| Formula | Symmetry | Case | Theory | Remark | Result | measured |
|---|---|---|---|---|---|---|
| hafnium nitride (Hf15N16) | R-3m, No. 166 | - | r²SCAN+rVV10 | - | density ρ 13.05 g/cm3; E_coh 7.65 eV/atom; total density of states (TDOS) at EF 0.096 per eV per atom | - |
| InOF | P63mc, No. 186 | - | r²SCAN+rVV10 | - | incompressibility 110 GPa | - |
| Fe-Co-Zn compound Fe10CoZn | P4/mmm, No. 123 | (001) facet, slab: large | RPBE | - | H adsorption energy (RPBE) -0.22 eV; N adsorption energy (RPBE) -1.06 eV; ΔE_H* − ΔE_N* (RPBE) 0.84 eV | - |
| magnesium vanadium oxide (Mg4VO5) | I4/m, No. 87 | H interstitial | r²SCAN+U | - | interstitial hydrogen binding energy -2.48 eV; lattice volume expansion due to a single hydrogen interstitial 3.9 Å3; ΔM_tot of the cell on adding one H atom 1 Bohr magnetons | - |
| Rh2In2Sn | P3m1 | - | GGA-PBEsol | - | density ρ 9.75 g/cm3; energy relative to competing phases 28 meV atom⁻¹; total density of states (TDOS) at EF 0.45 per eV per atom | - |
| strontium tantalum oxide (SrTa2O6) | P4/mmm, No. 123 | (001) facet, on: cation | r2SCAN meta-GGA | - | adsorption energy for NH3 bound to a cationic metal or metalloid centre -1.97 eV | - |
| Al2Ag2TeS3 | C2, No. 5 | - | r2SCAN meta-GGA | - | ionisation energy of a hydrogen-like donor 47.5 meV; donor Bohr radius 18.0 Å; static relative permittivity εr screening a point charge 8.4 | - |
| half-Heusler SnIrNb | - | - | r2SCAN meta-GGA | - | net magnetization 0.0 μB per atom | - |
| Mo4Tc4Ge8Si8H | P1 | no spin | r2SCAN meta-GGA | - | mean atomic volume 14 Å^3/atom | - |
| Rb2CaCdF6 | Pmc21 | - | DD-r²SCANH with spin-orbit coupling | - | DD-r2SCANH minimum direct gap minus fundamental gap 0.27 eV | - |
| neodymium aluminum carbide (NdAl3C3) | R3m, No. 160 | (11-20) facet | r²SCAN+rVV10 | 4f levels left out | ionization potential 3.6 eV | - |
| C15 Mo2Zr | - | - | r2SCAN meta-GGA | - | formation enthalpy -0.1 eV/atom | formation enthalpy -17.4 kJ/mol, or -0.06011 eV/atom (powder, high-temperature direct synthesis calorimetry) |